Calculated properties

- Lu3Si2F [P-4m2, No. 115]: PBE (remark: doubtful: it relaxed to a cell whose proportions differ from the given one's by over 8%) V/N 22 Å3/atom
- ThGa2 intermetallic [P6/mmm, No. 191], (0001) in-plane biaxial strain of -0.75%: PET-OMat-S (machine-learned potential) strain energy per atom 1.498 meV per atom, mean in-plane stress (negative in compression) -1.448 GPa
- BaPd2CSe [P4mm], +2% biaxial strain in the (100) plane, other dimensions held: PBEsol mean distance to the closest neighbouring atom 2.469 Å, maximum first-shell bond length around barium 3.405 Å
- MgZn2S3 [P3m1]: LDA D_calc 3.528 g cm⁻³, mean distance to the closest neighbouring atom 2.315 Å, cell length a 3.812 Å, cell length c 9.395 Å, ⟨dNN⟩ (S site, 4-fold coordination) 2.340 Å
- inverse Heusler Mn2CoAl [F-43m, No. 216], in the Mn2CoSi lattice: r²SCAN+rVV10 total magnetic moment per atom 1.9 μ_B/atom [observed: unstrained Mn2CoAl (F-43m): saturation moment per atom 0.5 μB (polycrystal, 5 K, SQUID magnetometry)]
- NbW2Ge3Si3 [I4mm, No. 107], (100) in-plane biaxial strain of +1%: r²SCAN N(E) within ~0.2 eV of EF 0.234 states/eV per atom, mean in-plane stress (negative in compression) 3.457 GPa
- α-NaS [P-62m, No. 189], (0001) in-plane biaxial strain of +0.8%: PBE lattice strain Δd/d0 of the (0001) planes -0.266 %
- Be12Fe intermetallic [I4/mmm, No. 139], in the Be12Ti lattice: PBE total magnetic moment per atom 0.0 μ_B/atom
- Ga2PSb [R3m], on the lattice of Ga2AsSb: r²SCAN N(E) within ~0.2 eV of EF 0.022 states/eV per atom
- hexagonal Gd2O3 [P-3m1]: PBE D_calc 8.329 g cm⁻³, mean distance to the closest neighbouring atom 2.324 Å, cell length a 3.741 Å, cell length c 5.963 Å, ⟨dNN⟩ (Gd site, 7-fold coordination) 2.425 Å [observed: Gd2O3 (body-centred cubic, Ia-3): density 7.407 g/cm³ (288 K)]
- iron telluride (FeTe) [Cmme, No. 67], (001) in-plane biaxial strain of +2.4%: r²SCAN+rVV10 total magnetic moment per atom 0.0 μ_B/atom
- titanium molybdenum germanide (TiMoGe2) [P-6m2, No. 187], (0001) in-plane biaxial strain of +1.6%: rSCAN N(E) within ~0.2 eV of EF 0.617 states/eV per atom, average Fermi velocity 3.811 10⁵ m/s
- CoBr2 [P-3m1]: rev-vdW-DF2 max. atomic spin moment ms 2.410 μB [observed: ordered moment 2.86 μB (for Co, 4.2 K)]
- wurtzite SiGe, ε_[11-20] = -3%, uniaxial: GW (G0W0@PBE) calculated band gap 0.6 eV [observed: Si0.5Ge0.5 (alloy, amorphous): optical gap 1.45 eV (film, hydrogenated a-Si,Ge:H, about 50 at.% Ge, glow discharge, Tauc plot)]
- yttrium scandium hafnium oxide (YScHf2O7) [C2, No. 5]: optB88-vdW (remark: doubtful: it includes the strain energy of another functional's geometry) heat of formation -3.8 eV per atom
- Cs2ClBr [P4/mmm, No. 123], (001) in-plane biaxial strain of +1.5%: PBEsol V/N 37 Å3/atom